Task: estimate the DFT (r2SCAN) result for Ge_Si in A15 trimolybdenum silicide (on 1 of 8 sublattice sites).
Answer: unit-cell parameter a 4.897 angstrom, avg. dopant–NN distance (12 neighbors) 2.755 angstrom and volumetric strain based on volume per atom 0.380 %

Q: What does DFT (PBEsol) give for In₄Ga₃As₇ in Cm, #8?
A: The unit-cell parameter a is 7.237 angstrom, the cell length b is 4.178 angstrom and the unit-cell parameter c is 24.04 angstrom.

Q: What does DFT (PBEsol) give for Ca_Gd (site 2 of 2) in cubic gadolinium oxide (on 1 of 16 sublattice sites)?
A: The unit-cell parameter a is 10.71 angstrom, the avg. dopant–NN distance (6 neighbors) is 2.366 angstrom and the volumetric strain based on volume per atom is -0.329 %.

Task: estimate the DFT (PBEsol) result for ordered W₀.₅Mo₀.₅InAs in C2/m, #12.
Answer: unit-cell parameter a 9.858 angstrom, cell length b 3.332 angstrom, unit-cell parameter c 6.770 angstrom, density ρ 10.45 g/cm^3, average nearest-neighbour interatomic distance 2.715 angstrom and β (conventional cell) 109.5 deg

Task: estimate the DFT (PBEsol) result for Pb_Ga (3-fold site) in RuGa₃ in P4₂/mnm, #136 (x_Pb = 8.33%).
Answer: unit-cell parameter a 6.489 angstrom, unit-cell parameter c 6.771 angstrom, avg. dopant–NN distance (3 neighbors) 2.695 angstrom and volumetric strain based on volume per atom 2.879 %

Q: What does DFT (PBEsol) give for Ni_Cu in CuIrAl in Pmmm, #47 (on 1 of 8 sublattice sites)?
A: The unit-cell parameter a is 2.776 angstrom, the cell length b is 4.102 angstrom, the unit-cell parameter c is 4.213 angstrom, the avg. dopant–NN distance (10 neighbors) is 2.686 angstrom and the volumetric strain based on volume per atom is -0.387 %.

Q: What does DFT (PBE) give for Ag_Cu in infinite-layer CaCuO₂ (x_Ag = 12.5%)?
A: The unit-cell parameter a is 3.917 angstrom, the unit-cell parameter c is 3.196 angstrom, the avg. dopant–NN distance (4 neighbors) is 2.067 angstrom and the volumetric strain based on volume per atom is 2.001 %.

Q: What does DFT (r2SCAN) give for Hf₂TaC₃ in Immm, #71?
A: The unit-cell parameter a is 3.231 angstrom, the cell length b is 4.566 angstrom and the unit-cell parameter c is 9.707 angstrom.

Task: estimate the DFT (r2SCAN) result for molybdenum monoarsenide in P6₃/mmc, #194.
Answer: unit-cell parameter a 3.350 angstrom and unit-cell parameter c 13.33 angstrom

Q: What does DFT (PBEsol) give for CdZn₂S₂Se in Imm2, #44?
A: The unit-cell parameter a is 3.928 angstrom, the cell length b is 3.958 angstrom and the unit-cell parameter c is 16.97 angstrom.

In the lab, Ge (Ia-3) shows a = 6.932 Å.
Q: What does DFT (r2SCAN) give for germanium in Ia-3, #206?
A: The unit-cell parameter a is 6.964 angstrom.

Q: What does DFT (PBE) give for Sr₂TiSnO₆ in P4/mmm, #123?
A: The unit-cell parameter a is 5.687 angstrom, the unit-cell parameter c is 4.042 angstrom, the density ρ is 5.562 g/cm^3, the average nearest-neighbour interatomic distance is 2.155 angstrom and the average distance from Sr to its 12 nearest neighbors is 2.849 angstrom.

Q: What does DFT (PBEsol) give for P_N in Zr₂CN in P-6m2, #187 (on 1 of 8 sublattice sites)?
A: The unit-cell parameter a is 3.251 angstrom, the unit-cell parameter c is 11.06 angstrom, the avg. dopant–NN distance (8 neighbors) is 2.551 angstrom and the volumetric strain based on volume per atom is 3.141 %.

Q: What does DFT (PBE) give for ordered Hg₀.₅Zn₀.₅Se₀.₅Te₀.₅ in Pmm2, #25?
A: The unit-cell parameter a is 4.333 angstrom, the cell length b is 4.401 angstrom and the unit-cell parameter c is 6.255 angstrom.

Q: What does DFT (PBEsol) give for Hf_Ta in ordered Ta₀.₅Nb₀.₅Cr₂ in F-43m, #216 (on 1 of 4 sublattice sites)?
A: The unit-cell parameter a is 6.879 angstrom, the avg. dopant–NN distance (16 neighbors) is 2.896 angstrom and the volumetric strain based on volume per atom is 0.793 %.

Task: estimate the DFT (r2SCAN) result for BaSnHf2O6 in Pmm2.
Answer: unit-cell parameter a 4.144 angstrom, cell length b 8.285 angstrom and unit-cell parameter c 4.165 angstrom

Task: estimate the DFT (PBEsol) result for IrNiSi₂ in Pmm2, #25.
Answer: unit-cell parameter a 2.906 angstrom, cell length b 3.470 angstrom, unit-cell parameter c 4.933 angstrom, density ρ 10.25 g/cm^3, average nearest-neighbour interatomic distance 2.358 angstrom and min. internuclear distance 2.298 angstrom

In experiments on YNi (Pnma), a = 7.156, b = 4.124, c = 5.515 Å (diffraction, on the paper's own axes).
Task: estimate the DFT (PBEsol) result for FeB-type YNi in Pnma.
Answer: unit-cell parameter a 7.064 angstrom, cell length b 4.058 angstrom, unit-cell parameter c 5.406 angstrom, density ρ 6.327 g/cm^3, average nearest-neighbour interatomic distance 2.655 angstrom and min. internuclear distance 2.471 angstrom

Q: What does DFT (PBEsol) give for N substituting for C in SiC in I-4m2 (under +1% of biaxial strain in the (001) plane, 1 in 27)?
A: The unit-cell parameter a is 3.113 angstrom, the unit-cell parameter c is 4.311 angstrom, the avg. dopant–NN distance (4 neighbors) is 1.922 angstrom and the volumetric strain based on volume per atom is -0.382 %.

Q: What does DFT (PBEsol) give for ordered Mg₀.₂Zn₀.₈O in Imm2, #44?
A: The unit-cell parameter a is 3.233 angstrom, the cell length b is 16.12 angstrom and the unit-cell parameter c is 4.544 angstrom.

Task: estimate the DFT (PBEsol) result for Al_Ge (next to 3 Co and 6 Ti) in Ti₃Co₃Ge₂Si in P3, #143 (on 1 of 6 sublattice sites).
Answer: unit-cell parameter a 6.025 angstrom, unit-cell parameter c 3.747 angstrom, avg. dopant–NN distance (9 neighbors) 2.545 angstrom and volumetric strain based on volume per atom 0.356 %

Task: estimate the DFT (PBE) result for PtNi₃Si₄ in R3, #146.
Answer: unit-cell parameter a 6.561 angstrom and unit-cell parameter c 8.000 angstrom

Q: What does DFT (PBEsol) give for Pt₃Ga in R-3m, #166?
A: The unit-cell parameter a is 5.501 angstrom, the unit-cell parameter c is 6.734 angstrom, the density ρ is 18.49 g/cm^3, the average nearest-neighbour interatomic distance is 2.750 angstrom and the average distance from Ga to its 12 nearest neighbors is 2.750 angstrom.

Task: estimate the DFT (PBEsol) result for MnCo₃ in R-3m, #166.
Answer: unit-cell parameter a 7.882 angstrom, unit-cell parameter c 2.427 angstrom, density ρ 8.840 g/cm^3, average nearest-neighbour interatomic distance 2.415 angstrom and average distance from Co to its 8 nearest neighbors 2.418 angstrom